We ran SevenNet-0+D3(BJ) (machine-learned potential) on a neutral oxygen vacancy (V_O) (next to 6 Mg) in Mg₅ZnO₆ (C2/m) (36-atom cell, μi = μi(pure element)) and found that its E_form is 7.73 eV.
We ran HSE06+D3(BJ) on α-quartz SiO2 (P3121) and found that its calculated E_gap is 7.69 eV. When it is measured, the band gap is 9.0 eV (quartz, approximate).
We ran PBE0 on sodium-site cadmium (Cd_Na) in NaYS₂ (R-3m) (with 25% cadmium) and found that its calculated largest gap near EF is 2.725 eV and its calculated highest occupied to lowest unoccupied eigenvalue gap is 0.000 eV. As measured, NaYS2 (R-3m) has a band gap of 4.01 eV (doped, band edge in photoluminescence excitation).
When Ta3Nb4VC2N6 (Cm) is calculated with DFT-r2SCAN, the volume is 10.7 A^3/atom.
When a neutral arsenic vacancy (V_As) in In₃N₂As (P6₃mc) (36-atom cell, μi = μi(pure element)) is calculated with DFT-PBE, the E_form is -0.45 eV.
When antimony-site tin (Sn_Sb) in ordered InP₀.₅As₀.₂₅Sb₀.₂₅ (P1) (1 out of 4) is calculated with PET-OMat-S (machine-learned potential), the energy of substitution is 0.71 eV.
When oxygen-site chlorine (Cl_O) (site 2 of 7) in LaTa₃O₉ (C2/m) (1 out of 18) is calculated with DFT-PBE (remark: doubtful: it includes the strain energy of another functional's geometry), the energy of substitution is 3.30 eV.
When a neutral germanium-on-tin antisite defect (Ge_Sn) in SnGeSiN₄ (Cm) (simulation box of 28 atoms) is calculated with DFT-PBE, the average outward breathing displacement of the defect's nearest neighbours is -0.091 Å and the maximum displacement of a host atom from its unrelaxed position is 0.113 Å.